Computed values

r2SCAN+rVV10 gives Nb3MnP4 [P-6m2] a volume per atom of 15.6 Å³/atom.
DFT-r2SCAN predicts that a (111)-oriented surface of Mg6SbAs3 [Ia-3, #206] has an ionization energy of 4.53 eV.
DFT-HSE06 predicts that CsYSn4S10 [P-1, #2] has a theoretical electronic band gap of 2.33 eV.
r2SCAN+rVV10 predicts that MoNi3As3 [Amm2, #38] has a theoretical electronic band gap of 0.00 eV.
r2SCAN+rVV10 gives Li3SrCuTe3 [R3m, #160] a volume per atom of 24.9 Å³/atom.
DFT-HSE06 predicts that Cs2BaI4 [I-42d] has a theoretical smallest valence-to-conduction band separation at the same k-point of 4.65 eV.
DFT-r2SCAN predicts that Mg2ZrCr [P21/m, #11] has a formation energy of 0.11 eV atom⁻¹.
DFT-r2SCAN gives a (010)-oriented surface of Ba4Mn3O10 [Cmce, #64] an ionization energy of 3.52 eV.
DFT-r2SCAN predicts that tin dioxide [I4/m, #87] has an elastic shear modulus of 37 GPa and a modulus of elasticity in tension of 99 GPa. In the lab, SnO2 (P42/mnm) shows a shear modulus of 101.8 GPa (single crystal, average of measured elastic constants) and a Young's modulus of 262 GPa (single crystal, Voigt-Reuss-Hill average of ultrasonic elastic constants).
DFT-r2SCAN predicts that Cs5InTe3 [P1, #1] has a volume per atom of 52.8 Å³/atom.
DFT-r2SCAN predicts that a (101)-oriented surface of lithium antimonate [Pnna, #52] has a specific surface energy of 1.36 J/m².
r2SCAN+rVV10 gives Ag2InSbO6 [Fmmm, #69] a formation energy of -0.96 eV atom⁻¹.
DFT-r2SCAN predicts that TiTaC2 [R-3m, #166] has a bulk modulus B0 of 298 GPa.
DFT-r2SCAN predicts that CaTiSi2Se6 [R3, #146] has an elastic shear modulus of 14 GPa and a modulus of elasticity in tension of 34 GPa.
DFT-r2SCAN gives a (10-12)-oriented surface of Pd7B3 [P63mc, #186] a specific surface energy of 1.65 J/m².
r2SCAN+rVV10 gives ScSbF6 [Imm2, #44] a volume per atom of 15.3 Å³/atom.
r2SCAN+U gives Sm2Cu3O6 [C2/m, #12] (remark: 4f moments left out) a largest site-resolved magnetic moment of 0.61 μ_B, a Js of 0.00 T and an energetic preference for ferromagnetism over the lowest-lying alternative ordering of -47 meV per magnetic atom.
r2SCAN+U gives SrNiIn2O5 [Pbam, #55] a formation energy of -2.01 eV atom⁻¹.
DFT-r2SCAN gives V3O4 [Fd-3m, #227] a theoretical smallest valence-to-conduction band separation at the same k-point of 0.44 eV.
r2SCAN+rVV10 gives Ag3Ga2P3 [Pm, #6] a density ρ of 6.03 g/cm³, a decomposition energy (negative if stable) of 71 meV atom⁻¹, a cohesive energy (E_coh) of 3.47 eV atom⁻¹ and a total DOS at the Fermi energy of 0.13 per eV per atom.
DFT-r2SCAN predicts that a (011)-oriented surface of β-aluminum titanate has a specific surface energy of 0.98 J/m².
r2SCAN+U predicts that Ga4VO8 [C2/m, #12] has a volume per atom of 11.0 Å³/atom.
DFT-r2SCAN gives Er2MoO5 [P4/m, #83] (remark: 4f moments left out) a magnetic moment of 0.00 μB per atom.
r2SCAN+U predicts that a (100)-oriented surface of ZnMn4O5 [I4/m, #87] has a specific surface energy of 1.07 J/m².